Simulation summary

InScAl2S6 (Cm) by GGA-PBEsol -> V/N 20.4 Å³/atom
KAsF6 (R-3) by DFT-LDA -> V/N 12.3 Å³/atom [expt.: volume 14.17 Å³/atom (291 K, diffraction)]
CrFe2O4 (Imma) by MACE-MPA-0 (machine-learned potential) -> V/N 11.4 Å³/atom
Mo2Ta2O11 (R-3m) by r²SCAN+D3(BJ)-ATM -> V/N 15.4 Å³/atom
Y2Sc3N5 (C2/m) by MACE-MPA-0 (machine-learned potential) -> V/N 12.9 Å³/atom
Ru2TaTi (P4/mmm), at 2 GPa by MACE-MPA-0 (machine-learned potential) -> V/N 15.0 Å³/atom
ordered In0.5Ga0.5P (P3m1) by MACE-MPA-0 (machine-learned potential) -> V/N 23.9 Å³/atom
ordered Sn0.25Si0.25Ge0.5 (Cm), -2% biaxial strain in the (100) plane by PET-OMAD-S (machine-learned potential) -> V/N 24.0 Å³/atom
NiAl5 (R-3c) by GGA-PBEsol -> V/N 14.7 Å³/atom
CdMnBa2O4 (P4/mmm), +1.2% biaxial strain in the (001) plane by GGA-PBEsol -> V/N 17.2 Å³/atom
rhombohedral TiBaO3 (R3m) by rigid-ion Morse (force field) (remark: doubtful) -> V/N 12.8 Å³/atom [expt.: volume 12.83 Å³/atom (diffraction)]
LiNbO3-type TaLiO3 by r²SCAN -> V/N 10.5 Å³/atom [expt.: volume 10.56 Å³/atom (diffraction)]
ordered Sc0.5In0.5N (R-3m) by GGA-PBE -> V/N 12.3 Å³/atom
ScNi2 (Fd-3m) by DFT-LDA -> V/N 12.7 Å³/atom [expt.: volume 13.84 Å³/atom (diffraction)]
MoReO6 (P4/nmm), -1.5% biaxial strain in the (001) plane by r²SCAN -> V/N 13.3 Å³/atom
MoMgPb2O6 (I4/m), -1% biaxial strain in the (001) plane by PET-OMat-S (machine-learned potential) -> V/N 12.9 Å³/atom
Co3Ni2Si10 (C2/m), -1% uniaxial strain along [100] by GGA-PBEsol -> V/N 12.6 Å³/atom
CuPt (P4/mmm), at 6 GPa by PET-OMat-S (machine-learned potential) -> V/N 13.4 Å³/atom
NiPtV (Pmmm), +1.5% biaxial strain in the (001) plane by GGA-PBEsol -> V/N 12.9 Å³/atom
Ag2ZnTiO4 (P-3m1) by GGA-PBEsol -> V/N 12.2 Å³/atom
AgKO (I4/mmm) by r²SCAN -> V/N 22.0 Å³/atom [expt.: volume 22.40 Å³/atom (diffraction)]
CaF2-type NiSi2, -3% uniaxial strain along [001] by GGA-PBE -> V/N 13.4 Å³/atom [expt.: unstrained NiSi2 (Fm-3m): volume 13.17 Å³/atom (diffraction)]
ordered Na0.8Li0.2Br (I4/mmm), -0.5% uniaxial strain along [001] by GGA-PBE -> V/N 26.2 Å³/atom
AlGaInSb3 (P3m1), -1% uniaxial strain along [1-100] by GGA-PBE -> V/N 32.5 Å³/atom